| Crystal | Symmetry | Case | experimental value | Functional | Remark | top zone-centre optical mode [cm-1] |
|---|---|---|---|---|---|---|
| Ag3 Ti1 | P63/mmc, no. 194 | (0001) plane strained biaxially by -1% | - | MACE-MPA-0 (machine-learned potential) | without LO-TO splitting | 190 |
| Au3 Bi2 K1 Rb2 | R-3m, no. 166 | P = 3 GPa | - | HSE12s | without LO-TO splitting | 168 |
| MgTiO3 | Pnma | on the lattice of MgSiO3 | unstrained MgTiO3 (R-3): highest zone-centre phonon 714 cm⁻¹ (powder, 293 K, Raman spectroscopy) | PBEsol | without LO-TO splitting | 942 |
| Cu1 Ga1 Hg2 S4 | I-4, no. 82 | - | - | PET-OMAD-S (machine-learned potential) | without LO-TO splitting | 333 |
| Fe2 Mo1 N1 Sc1 | P4/mmm, no. 123 | at the lattice parameters of MoFe2GaN | - | r2SCAN | without LO-TO splitting | 628 |
| α-V2O5 | - | shear strain of +0.75% between the [010] and [100] directions | unstrained V2O5 (layered V2O5 (PDF 41-1426), Pmmn): highest zone-centre phonon 996 cm⁻¹ (powder, operando Raman spectroscopy) | r2SCAN | without LO-TO splitting | 1054 |
| LiBC4As4 | P-43m | - | - | B3LYP | without LO-TO splitting | 1337 |
| Ti4Cr | I4/m | +3% biaxial strain in the (001) plane | - | r2SCAN | without LO-TO splitting | 249 |